DFT results

1. Co3AgCu3 in R3m, (11-20) surface, 6.4 Å film: MS-PBEl (remark: doubtful) near-EF spin polarization -36.96 %
2. trigonal lanthanum bismuth selenide La₃BiSe₂ in P3̄m1, #164, (101̄0)-oriented surface, 7.6 Å thick: SevenNet-l3i5 (machine-learned potential) surface formation energy 0.79 J/m2
3. orthorhombic GeN₄O₂SnTi₈ in Imm2, #44: OFR2 density of states within about 0.4 eV of the Fermi energy 0.515 states/eV per atom
4. UGe3 in Pm-3m, (111) surface, 9.6 Å film: r2SCAN surface formation energy 1.21 J/m2
5. tetragonal TiIr₂In intermetallic in I4/mmm, #139, neutral N at an interstitial site (Nᵢ), 32-site supercell: r2SCAN greatest distance moved by any host atom 0.262 Å
6. orthorhombic Ga₂N₈Si₃Zn₃ in Cmm2, #35, neutral N-site vacancy (VN) (next to 1 Ga and 3 Si), vs. pure elements, 32 atoms/cell: r2SCAN energy of formation 5.43 eV
7. monoclinic cesium sodium lithium arsenide Cs₂Na₃LiAs₂ in Pm, #6, neutral Li-site vacancy (VLi), vs. pure elements, 32 atoms/cell: r2SCAN energy of formation 1.24 eV
8. monoclinic AsGa₃P₂ in C2/m, #12, neutral interstitial P (Pᵢ), 36-site supercell: PBEsol calculated electronic gap between occupied and empty levels 0.000 eV
9. Cd7Se3Te4 in R3m, As substituting for Te (site 1 of 4), 1 in 12: HSE06 calculated electronic gap between occupied and empty levels 0.000 eV
10. MoP in P3m1: optPBE-vdW density of states within about 0.4 eV of the Fermi energy 0.419 states/eV per atom
11. trigonal nickel bismuth telluride NiBiTe in P3m1, #156, (112̄0)-oriented surface, 8.0 Å thick: PBEsol surface formation energy 0.76 J/m2
12. CsCl-type neptunium monotelluride, (110)-oriented surface, 7.8 Å thick: PBEsol mean nearest-neighbour (NN) spacing 3.136 Å, separation of the film's two opposite outermost atomic planes 5.505 Å, shortest interatomic distance 3.063 Å
13. monoclinic Pt₃S₂Se₂Te₂ in C2/m, #12: HSE06 (remark: doubtful: it includes the strain energy of another functional's geometry) ΔHf -0.43 eV per atom
14. monoclinic palladium platinum germanide Pd₃Pt₃Ge₈ in P2/m, #10: SG4 (remark: doubtful: it includes the strain energy of another functional's geometry) mixing enthalpy with respect to R3̄m Pt₃Ge₄ and R3̄m Pd₃Ge₄ -2.919 meV atom⁻¹
15. MgCdZnTe3, (010) film, about 9 Å thick (on the ordered crystal's own axes), with Se for the outermost Te: PBEsol E_vac − E_CBM 4.03 eV
16. monoclinic PbSSeSn in P2₁/m, #11, (010)-oriented surface, 8.4 Å thick: TM E_vac − E_CBM 3.45 eV
17. cubic titanium arsenide in P2₁3, #198, (001)-oriented surface, 7.5 Å thick: HSE06 (remark: doubtful: it includes the strain energy of another functional's geometry) surface formation energy 0.66 J/m2
18. cubic SrYAl₄ intermetallic in F4̄3m, #216, neutral Sr-site vacancy (VSr), 24-site supercell: r2SCAN density of states within about 0.4 eV of the Fermi energy 0.484 states/eV per atom
19. trigonal Pb₂SSnTe₂ in P3m1, #156, (112̄0)-oriented surface, 8.8 Å thick: HSE06 surface formation energy 0.17 J/m2
20. rhombohedral CuGe₂InO₆ in R3, #146, Sb dopant on a Ge site (SbGe) (site 1 of 2), sublattice concentration 1/8: r2SCAN (remark: doubtful: two programs disagree under PBEsol) density of states within about 0.4 eV of the Fermi energy 0.210 states/eV per atom
21. trigonal CsNa₄LiBi₂ intermetallic in P3m1, #156: PET-MAD-S 1.6+D3(BJ) (machine-learned potential) elastic stiffness coefficient c44 5.91 GPa, max. Γ phonon freq. (computed cell) 222.9 cm^-1, mixing enthalpy with respect to P3m1 CsNa₅Bi₂ and P3m1 CsLi₅Bi₂ 26.02 meV atom⁻¹, VRH Poisson's ratio 0.250, longitudinal sound speed in the polycrystalline material 2.568 km/s, polycrystalline shear wave velocity 1.483 km/s
22. monoclinic sodium osmium fluoride NaOsF₆ in C2, #5: SevenNet-0 (machine-learned potential) volume per atom 15.9 A^3/atom
23. tetragonal CrAu₃ intermetallic in I4/mmm, #139, neutral Au-site vacancy (VAu) (site 2 of 2), Au-rich case, periodic cell with 32 atoms: HSE06 (remark: doubtful: it includes the strain energy of another functional's geometry) energy of formation 0.86 eV
24. CaPt2In in P63/mmc, (10-10) surface, 11.8 Å film: rev-vdW-DF2 density of states within about 0.2 eV of the Fermi energy 0.401 states/eV per atom
25. rhombohedral silver aluminum selenide in R3̄m, #166: LDA calculated smallest direct gap 1.153 eV [lab value: AgAlSe2 (I-42d): band gap 2.55 eV]
26. cubic zinc peroxide in Pa3̄, #205: WC (remark: doubtful: the pseudopotential, basis or grid may have caused an error) G_Hill 79.37 GPa, polycrystalline Young's modulus (Hill) 207.1 GPa, elastic stiffness coefficient c11 280.2 GPa, elastic stiffness coefficient c12 124.5 GPa, elastic stiffness coefficient c44 80.40 GPa
27. monoclinic tantalum niobium phosphide TaNb₂P₃ in Cm, #8, neutral Nb-site vacancy (VNb) (site 4 of 4), vs. pure elements, 48 atoms/cell: PBEsol (remark: doubtful: it relaxed to a cell whose proportions differ from the given one's by over 8%) energy of formation 4.80 eV
28. K2HgGeSe4 in I-42m, (100) surface, 11.9 Å film: BLYP calculated band gap 1.75 eV
29. orthorhombic AsNb₃P₂ in Fdd2, #43, (010)-oriented surface, 14.3 Å thick: HSE06 calculated smallest direct gap 0.262 eV
30. trigonal hafnium titanium phosphide HfTiP in P31m, #157, neutral Ti-site vacancy (VTi), vs. pure elements, 27 atoms/cell: PBEsol energy of formation 1.75 eV
31. HfZr2TaSe8 in C2/m, Sb substituting for Se (site 4 of 4), 1 in 16: HSE06+D3(BJ) density of states within about 0.4 eV of the Fermi energy 0.265 states/eV per atom
32. orthorhombic potassium lithium oxide KLiO in Cmce, #64, (010)-oriented surface, 9.5 Å thick: HISS E_vac − E_CBM 1.60 eV